Simulation summary

Crystal & Symmetry & Case & Functional & Result & expt. \\
\hline
monoclinic Al1 Gd2 Ge2 & C2/c, No. 15 & - & PBE+U & volume 22.0 Å³/atom & volume 21.62 Å³/atom (diffraction) \\
Pb2GeSi & C2/m & on the lattice of Sn2GeSi & WC & density of electronic states g(E) within roughly 0.2 eV on either side of the Fermi level 0.217 states/eV per atom & - \\